First-principles data

1. VTe2 (space group Pa-3, #205): r²SCAN+rVV10 cell volume per atom 26 Å3/atom [expt.: VTe2 (C2/m): volume = 24.47 Å³/atom (diffraction)]
2. InGa3B3As7 (space group R3m, #160): PET-MAD-S 1.6 (machine-learned potential) lowest q = 0 optical phonon frequency ν_opt (minus sign if imaginary) 33.97 cm-1
3. stannite Cu2HgSnSe4 (space group I-42m), +1.2% biaxial strain in the (001) plane: vdW-DF2 reflectance at 589 nm 29.14 %, index of refraction at 589 nm 2.803, 589 nm extinction coefficient 1.167, index of refraction at 193 nm 1.839, 193 nm extinction coefficient 2.013
4. Ba2AlTaO6 (space group Fm-3m, #225): DFT-HSE06 CBM effective mass 0.84 mₑ
5. CsFeF6 (space group R-3m): SevenNet-0 (machine-learned potential) lowest q = 0 optical phonon frequency ν_opt (minus sign if imaginary) -29.51 cm-1
6. TiNi4Au (space group F-43m), at 10 GPa: WC cell volume per atom 12 Å3/atom
7. La2MnZnAs2S2 (space group P-4m2, #115): DFT-HSE06 largest local spin magnetic moment μ_spin 4.237 μ_B
8. Cs3RbNa2BiAs (space group P3m1, #156): DFT-HSE06 calculated energy band gap 0.5 eV